Calculated properties

Q: What does r2SCAN+U give for LiFeO2 [R-3m]?
A: The largest atomic magnetic moment is 0.93 μ_B and the magnetization is 0.35 T.
Measurements on LiFeO2 (tetragonal, I41/amd) find an ordered moment of 4.5 μB (for Fe, 77 K).

Task: estimate the DFT (PBE) result for Cs2NaLuCl6 double perovskite [Fm-3m].
Answer: E_f -2.17 eV atom⁻¹
Experiment gives Cs2NaLuCl6 (Fm-3m) a formation enthalpy of -2.48 eV/atom (ideal cryolite (elpasolite), cubic, single crystal, 298 K, solution calorimetry with thermochemical cycle).

Q: What does DFT (PBE) give for CsPt2Se3 [R-3m]?
A: The computed minimum direct band gap is 1.03 eV.

Task: estimate the DFT (r2SCAN) result for Rb3Lu(O2)3 [P6_3/m].
Answer: atomic volume 20.6 A^3/atom